Calculated properties

InS (P6_3/mmc), free-standing 2D crystal, 2L / PET-OMAD-S+D3(BJ) (machine-learned potential) / energy of cleavage: 0.48 J/m^2
ZnCdSeTe(11-20) (R3m), 8.6 Å thin film / r2SCAN / specific surface energy: 0.33 J/m^2
PbSnBr4 (C2/m), sheet, 2 layers / rev-vdW-DF2 / ionization potential: 6.65 eV
InSb-IV (Cmcm), neutral V_In center (site 1 of 2), 24-atom supercell, In-rich conditions / PBEsol / formation energy E_f: 0.87 eV
NbTaO5 (Pmn2_1) / SevenNet-l3i5 (machine-learned potential) / V/N: 14.4 Å3/atom
Cs2SnCl6 (Fm-3m), (111) surface, 17.3 Å film / HSEsol / computed electronic band gap: 3.96 eV; vs expt.: bulk Cs2SnCl6 (Fm-3m): optical gap = 4.66 eV (diffuse reflectance)
hexagonal ZnS(10-10), 6.6 Å thin film / HSE06@PBE / electron affinity χ: 3.19 eV; vs expt.: ZnS (phase not stated): electron affinity = 3.9 eV (300 K)
MoWNb2S8 (P3m1) / TPSS (remark: doubtful) / mean density of states in a window of roughly ±0.4 eV centred on E_F: 0.344 states/eV per atom
Co2NiSi6 (Immm) / MACE-MPA-0 (machine-learned potential) / ΔH_f: -0.47 eV per atom
VTa2C3(010) (Immm), 10.9 Å thin film / PBE / E_vac − E_F: 3.98 eV
fergusonite YNbO4 (C2/c) / SevenNet-0 (machine-learned potential) / V/N: 12.8 Å3/atom; vs expt.: volume = 12.22 Å³/atom (diffraction)
TaMo (Cmmm), (100) surface, 6.4 Å film / PBEsol / E_vac − E_F: 4.01 eV